Simulation summary

| formula | space group | system | functional | result | experiment |
|---|---|---|---|---|---|
| Cu<sub>2</sub>Si | P-62m, hexagonal | - | HSE06 | formation energy 0.0 eV/atom | - |
| LuNi<sub>2</sub>Si<sub>2</sub> | I4/mmm, tetragonal | uniaxial strain ε = +2% along [100] | HSE06 | density of states within about 0.2 eV of the Fermi energy 0.387 states/eV per atom; strain energy 3.302 meV atom⁻¹; axial stress under uniaxial loading (tensile positive) 3.796 GPa | - |
| ordered ZrS₀.₅Se₀.₅Te | P3m1 | - | r2SCAN+D3(BJ) | density ρ 5.562 g/cm³; mean nearest-neighbour distance 2.772 Å; a-axis lattice constant 3.763 Å; c-axis lattice parameter 13.36 Å; mean Zr-site bond distance (CN = 6) 2.785 Å | - |
| AuSn | P6/mmm, hexagonal | - | r²SCAN | V/N 24 A^3/atom | AuSn (P63/mmc): volume 22.35 Å³/atom (diffraction) |